Simulation summary

When GaAl2As3 in Imm2, No. 44 (under 6 GPa) is calculated with GLLB-SC, the calculated bandgap is 2.26 eV.

When Ag3Pt in Pm-3m is calculated with PW91, the cell volume per atom is 17.1 Å^3/atom.

When SiO2 in Pna2_1, No. 33 is calculated with PBEsol, the cell volume per atom is 15.2 Å^3/atom. In the lab, SiO2 (P3221) shows a volume of 12.56 Å³/atom (diffraction).

When MgCd5Se3Te3 in P3m1 is calculated with PBEsol, the average electron effective mass is 0.06 m₀.

We ran r²SCAN+D3(BJ) on HAlO2 in Pnnm, No. 58 (remark: doubtful: it includes the strain energy of another functional's geometry) and found that its formation energy is -2.55 eV per atom. Experimentally, Al2O3(H2O) (phase not stated) has a formation enthalpy of -471 kcal/mol (298 K).

When c-BN ((111) in-plane biaxial strain of +1.5%) is calculated with PBEsol (remark: without LO-TO splitting), the highest optical phonon frequency at Γ is 1044 cm^-1. When unstrained BN (zinc blende (cubic), F-43m) is measured, the highest zone-centre phonon is 1056 cm⁻¹ (Raman scattering).

When tetragonal MgF2 is calculated with PBEsol, the formation energy is -3.57 eV per atom. In the lab, it shows a formation enthalpy of -1102 kJ/mol (sellaite, 298 K).

When PbTiN2 in R-3m, No. 166 (under 15 GPa) is calculated with r2SCAN, the electronic DOS in a window of about ±0.2 eV centered on the Fermi energy is 0.115 states/eV per atom.

We ran WC on PdCu3 in Pm-3m, No. 221 (fixed PdAu3 cell) and found that its electronic DOS in a window of about ±0.2 eV centered on the Fermi energy is 0.416 states/eV per atom and its average Fermi velocity is 6.682 10⁵ m/s.

We ran RPBE+D3 on an isolated sheet of ZnSnBr6 (both in-plane lattice constants changed by +4%) and found that its valence band maximum below the vacuum level is 7.20 eV.

When BaBeTe2 in P3m1, No. 156 is calculated with HSE03, the calculated bandgap is 1.37 eV.

We ran PBEsol on MnP-type PdSi in Pnma, No. 62 ((010) in-plane biaxial strain of +0.8%) and found that its cell volume per atom is 14.7 Å^3/atom. In the lab, unstrained PdSi (Pnma) shows a volume of 14.65 Å³/atom (diffraction).

We ran PBE on BaSrTiSnO6 in P4mm, No. 99 and found that its calculated smallest valence-to-conduction band gap at the same k-point is 2.277 eV.

When RuRh in C2, No. 5 ((010) in-plane biaxial strain of -1%) is calculated with PBEsol, the electronic DOS in a window of about ±0.2 eV centered on the Fermi energy is 0.913 states/eV per atom, the strain energy is 5.873 meV/atom and the avg. in-plane stress (+ = tension) is -6.817 GPa.

We ran PBE on CaZn2Sb2 in P-3m1, No. 164 and found that its formation energy is -0.45 eV per atom.

When AlBN2 in P3m1, No. 156 (shear strain of +0.75% between the [1-100] and [11-20] directions) is calculated with PET-MAD-S 1.6 (machine-learned potential) (remark: without LO-TO splitting), the highest optical phonon frequency at Γ is 1046 cm^-1.

We ran r²SCAN+D3(BJ) on Ta2NbBiO10 in Amm2, No. 38 and found that its average electron effective mass is 1.15 m₀.

We ran PBE on InGa2AlSb4 in Cm, No. 8 and found that its formation energy is -0.13 eV per atom.

We ran rev-vdW-DF2 on diamond cubic Si and found that its calculated smallest valence-to-conduction band gap at the same k-point is 2.661 eV. Experimentally, it has a smallest direct gap of 3.4 eV (diamond, approximate).

We ran r2SCAN on FeSbO4 in F222 and found that its calculated bandgap is 2.32 eV.

When InAl4P3As2 in R3m, No. 160 ((0001) biaxial strain, ε∥ = +2.4%, ε⊥ = 0) is calculated with PBE, the hole conductivity effective mass (directional harmonic mean) is 0.266 m₀, the strain energy is 13.67 meV/atom and the avg. in-plane stress (+ = tension) is 3.793 GPa.

When Sr2MnGaF9 in P21 is calculated with PBE+U, the a-axis lattice constant is 5.975 Å, the lattice parameter b is 7.548 Å, the lattice parameter c is 8.575 Å and the β (conventional cell) is 94.20 deg.

We ran PET-OMat-S (machine-learned potential) on MgSiO3 ilmenite ((0001) in-plane biaxial strain of -1.5%) and found that its cell volume per atom is 8.9 Å^3/atom. When unstrained MgSiO3 (R-3) is measured, the volume is 8.75 Å³/atom (diffraction).

We ran PBE on Ba2FeTaO6 in Fm-3m and found that its total magnetic moment per atom is 0.50 Bohr magnetons per atom.